Simulation summary

We ran DFT-r2SCAN on PbSn2SiO8 in #44 and found that its formation enthalpy is -1.78 eV per atom.

We ran PET-MAD-S 1.6 (machine-learned potential) on ZnPtTi in #129 and found that its C44 is 46.32 GPa and its ν_VRH is 0.370.

We ran DFT-r2SCAN on Ru3V2 in #139 and found that its formation enthalpy is -0.24 eV per atom.

We ran DFT-r2SCAN on infinite-layer CuSrO2 in #123 and found that its unit-cell edge length a is 3.905 Å, its unit cell dimension c is 3.450 Å, its ρ is 5.780 g/cm^3, its average distance from each atom to its closest neighbor is 2.116 Å, its shortest Sr–X distance (X in the first shell) is 2.605 Å and its first-shell Sr bond distance (max.) is 2.605 Å. Measurements on CuSrO2 (P4/mmm) find a = 3.928, c = 3.433 Å. Measurements on CuSrO2 (Cmcm) find a density of 5.32 g/cm³ (single crystal, X-ray density).

When CrInO2 in #166 (+1.5% equibiaxial strain in (11-20), other strain components zero) is calculated with DFT-PBEsol, the softest optical mode frequency at q = 0 (negative if unstable) is 60.70 1/cm.

When In2ZnHfLi2 in #107 is calculated with DFT-HSE06, the formation enthalpy is -0.24 eV per atom.

When Cu4CaP2 in #166 is calculated with MACE-MPA-0 (machine-learned potential), the V/N is 14.9 Å³/atom.

We ran vdW-DF3-opt2 on CuInSSe in I212121 (-2.25% uniaxial strain along [001]) and found that its V/N is 22.8 Å³/atom.